DFT results

NaAu2N in P4/mmm; DFT-LDA; volume per atom 20.1 Å³/atom
TaWB2 in R-3m; PET-OMAD-S (machine-learned potential); volume per atom 11.4 Å³/atom
PbSiC2 in P3m1, -3% biaxial strain parallel to (0001); GGA-PBEsol; volume per atom 13.2 Å³/atom
HgZnS2 in Cm, +0.75% biaxial strain in the (010) plane; r2SCAN meta-GGA; volume per atom 22.8 Å³/atom
Cd2TeSe in P-4m2, -1.5% biaxial strain in the (001) plane; PBEsol+D3(BJ); volume per atom 30.1 Å³/atom
Ru2SnSeS2 in Pc; SevenNet-0+D3(BJ) (machine-learned potential); volume per atom 17.4 Å³/atom
InGa2AlO6 in Cm, [001] axis strained uniaxially by +2%; MACE-MPA-0 (machine-learned potential); volume per atom 11.5 Å³/atom
LaPd2Si2 in I4/mmm, +0.75% biaxial strain parallel to (001); GGA-PBE; volume per atom 18.6 Å³/atom
GaP in P63/mmc; PET-MAD-S 1.6 (machine-learned potential); volume per atom 17.0 Å³/atom; vs lab value: GaP (F-43m): volume = 20.24 Å³/atom (diffraction)
LaRu2Ge2 in I4/mmm; GGA-PBEsol; volume per atom 18.3 Å³/atom
B2 TaRu; GGA-PBEsol; volume per atom 15.5 Å³/atom; vs lab value: volume = 16.19 Å³/atom (diffraction)
ZrSi5N8 in I-4; GFN1-xTB (tight binding); volume per atom 11.0 Å³/atom
ordered Hf0.5Ti0.5O2 in Pmc21, -1.5% biaxial strain parallel to (100); r2SCAN meta-GGA; volume per atom 17.9 Å³/atom
LiSbOS in R3m; GGA-PBEsol; volume per atom 15.8 Å³/atom
SnGeSb4Te8 in Cm, +2.4% biaxial strain parallel to (001); PET-OMat-S+D3(BJ) (machine-learned potential); volume per atom 33.4 Å³/atom
KNbO3 in Pm-3m; SCAN; volume per atom 12.6 Å³/atom; vs lab value: KNbO3 (P4mm): volume = 12.98 Å³/atom (diffraction)
LaSi6 in Cmcm; PET-OMat-S (machine-learned potential); volume per atom 18.7 Å³/atom
HfGe2TiO8 in Cmmm; SevenNet-l3i5 (machine-learned potential); volume per atom 10.7 Å³/atom
hexagonal La2O2S in P-3m1, -1.2% biaxial strain in the (11-20) plane; DFT-LDA; volume per atom 18.6 Å³/atom; vs lab value: unstrained La2O2S (P-3m1): volume = 19.70 Å³/atom (diffraction)
ordered Ge0.25Si0.75O2 in C2; rigid-ion Morse (force field); volume per atom 14.5 Å³/atom
SiC in R3m; Tersoff (force field) (remark: doubtful: it relaxed to a cell whose proportions differ from the given one's by over 8%); volume per atom 10.8 Å³/atom; vs lab value: SiC (P3m1): volume = 10.34 Å³/atom (diffraction)
Hf4SnO10 in C2/m; GGA-PBE; volume per atom 11.0 Å³/atom
In6GaSbAs6 in R3m; MACE-MPA-0 (machine-learned potential); volume per atom 29.7 Å³/atom
Sn2GeS3 in P-3m1; GGA-PBE; volume per atom 23.3 Å³/atom
Zn2HfSnO6 in R3, -2.4% biaxial strain parallel to (11-20); GGA-PBEsol; volume per atom 11.1 Å³/atom
KNa3MnO4 in P-1; PBE+U; volume per atom 14.6 Å³/atom
alpha-WC; GGA-PBE; volume per atom 10.6 Å³/atom; vs lab value: volume = 10.32 Å³/atom (diffraction)
Zr4GeAs7 in Pm; PET-MAD-S 1.6 (machine-learned potential); volume per atom 19.3 Å³/atom
MgGeN2 in P3m1, +1.5% uniaxial strain along [0001]; TPSS; volume per atom 12.2 Å³/atom
ScGa3B3 in R3m; GGA-PBEsol; volume per atom 16.4 Å³/atom
SiSBr2 in C2/m; vdW-DF; volume per atom 28.9 Å³/atom
HfZrTiGeO8 in I-4, -0.75% uniaxial strain along [001]; PET-MAD-S 1.6 (machine-learned potential); volume per atom 10.5 Å³/atom